| crystal | space group | case | method | theoretical E_g [eV] | measured |
|---|---|---|---|---|---|
| Mo1 O10 V2 W1 | P-4 | - | mBJ | 2.10 | - |
| Co1 In3 Lu2 | P6_3/mmc | FM state | GGA-PBEsol | 0.00 | - |
| AlSb | F-43m | - | PBE0 | 2.46 | band gap 1.6 eV |
| Al3 As3 In2 P2 | R3m | - | HSE | 1.69 | - |